α-sodium monouranate, temperature: 300 / Boltzmann equation in r2SCAN / average κ_L at 300 K (BTE, r2SCAN) 4.12 W/(m K)
BaZn2P2 (space group Pnma), temperature: 300 / Boltzmann equation in r2SCAN+rVV10 / average κ_L at 300 K (BTE, r2SCAN) 3.61 W/(m K) / lattice thermal conductivity along the least conductive direction at 300 K (BTE, r2SCAN) 3.05 W/(m K) / κ_L,max/κ_L,min at 300 K (r2SCAN, BTE) 1.54 / mean phonon Γ/ω (r2SCAN+vdW, 300 K) 1.6 % / off-diagonal share of the phonon thermal conductivity at 300 K (r2SCAN including dispersion interactions) 4 %
tetragonal Cu2 Li1 S4 V1 (space group P-42m), temperature: 300 / Boltzmann equation in r2SCAN / average κ_L at 300 K (BTE, r2SCAN) 8.24 W/(m K) / lowest directional κ_L at 300 K (r2SCAN) 4.06 W/(m K) / lattice thermal conductivity anisotropy κ_max/κ_min at 300 K (r2SCAN) 2.5 / r2SCAN average phonon linewidth-to-frequency ratio at 300 K 1.9 % / relative coherence contribution to the lattice thermal conductivity at 300 K (BTE, r2SCAN) 1 %
trigonal S4 Se2 Sn3 (space group P-3m1), temperature: 300 / Boltzmann equation in r2SCAN+rVV10 / average κ_L at 300 K (BTE, r2SCAN) 8.24 W/(m K) / lattice thermal conductivity along the least conductive direction at 300 K (BTE, r2SCAN) 0.50 W/(m K) / κ_L,max/κ_L,min at 300 K (r2SCAN, BTE) 24.10 / average relative linewidth ⟨Γ/ω⟩ at 300 K from the r2SCAN phonon Boltzmann equation 1.9 % / relative coherence contribution to the lattice thermal conductivity at 300 K (BTE, r2SCAN) 2 %
trigonal Hf1 Pd1 Pt1 S6 (space group P3m1), temperature: 300 / Boltzmann equation in r2SCAN+rVV10 / average κ_L at 300 K (BTE, r2SCAN) 43.15 W/(m K) / lattice thermal conductivity along the least conductive direction at 300 K (BTE, r2SCAN) 0.61 W/(m K) / maximum-to-minimum directional phonon thermal conductivity ratio at 300 K from vdW-corrected r²SCAN 105.2 / mean phonon Γ/ω (r2SCAN+vdW, 300 K) 1.1 % / relative coherence contribution to the lattice thermal conductivity at 300 K (BTE, r2SCAN) 0.0 %
tetragonal Ce2 N1 O1 Sb1 (space group I-4m2), temperature: 300 / Boltzmann equation in r2SCAN / average κ_L at 300 K (BTE, r2SCAN) 7.68 W/(m K)
orthorhombic Ga3 N5 Ti1 Zn1 (space group C2221), temperature: 300 / Boltzmann equation in r2SCAN / average κ_L at 300 K (BTE, r2SCAN) 57.09 W/(m K) / lowest directional κ_L at 300 K (r2SCAN) 48.20 W/(m K) / κ_L,max/κ_L,min at 300 K (r2SCAN, BTE) 1.30 / average relative linewidth ⟨Γ/ω⟩ at 300 K from the r2SCAN phonon Boltzmann equation 0.5 %
orthorhombic S3 Sc1 Y1 (space group Pnma) / Boltzmann equation in r2SCAN / average κ_L at 300 K (BTE, r2SCAN) 2.15 W/(m K) / κ_L,max/κ_L,min at 300 K (r2SCAN, BTE) 1.17 / lattice thermal conductivity along the least conductive direction at 300 K (BTE, r2SCAN) 1.99 W/(m K)
rhombohedral BaAl2Si2O8 (barium aluminum silicate) (space group R-3), temperature: 300 / Boltzmann equation in r2SCAN / average κ_L at 300 K (BTE, r2SCAN) 6.26 W/(m K) / lowest directional κ_L at 300 K (r2SCAN) 2.78 W/(m K) / lattice thermal conductivity anisotropy κ_max/κ_min at 300 K (r2SCAN) 2.9 / r2SCAN average phonon linewidth-to-frequency ratio at 300 K 1.4 % / relative coherence contribution to the lattice thermal conductivity at 300 K (BTE, r2SCAN) 6 % [expt.: BaAl2Si2O8 (celsian, C2/c): thermal conductivity 3.25 W/(m K) (298 K)]
rhombohedral lanthanum aluminium oxide, temperature: 300, grain: 20 / Boltzmann equation in r2SCAN / average κ_L at 300 K (BTE, r2SCAN) 10.14 W/(m K) / lattice thermal conductivity along the least conductive direction at 300 K (BTE, r2SCAN) 9.47 W/(m K) / κ_L,max/κ_L,min at 300 K (r2SCAN, BTE) 1.21 / average relative linewidth ⟨Γ/ω⟩ at 300 K from the r2SCAN phonon Boltzmann equation 2.1 % / relative coherence contribution to the lattice thermal conductivity at 300 K (BTE, r2SCAN) 7 % / r2SCAN lattice thermal conductivity at 300 K for a grain size of 20 nm 6.8 W/(m K) [expt.: thermal conductivity 9 W/(m K) (295 K)]
CaCo2PtO6 (space group Cmcm), temperature: 300 / Boltzmann equation in r2SCAN / average κ_L at 300 K (BTE, r2SCAN) 24.65 W/(m K) / relative coherence contribution to the lattice thermal conductivity at 300 K (BTE, r2SCAN) 1 %
mullite-type PbAlO(BO3), temperature: 300 / Boltzmann equation in r2SCAN / average κ_L at 300 K (BTE, r2SCAN) 4.97 W/(m K) / lowest directional κ_L at 300 K (r2SCAN) 4.05 W/(m K) / lattice thermal conductivity anisotropy κ_max/κ_min at 300 K (r2SCAN) 1.6 / r2SCAN average phonon linewidth-to-frequency ratio at 300 K 1.7 % / relative coherence contribution to the lattice thermal conductivity at 300 K (BTE, r2SCAN) 8 %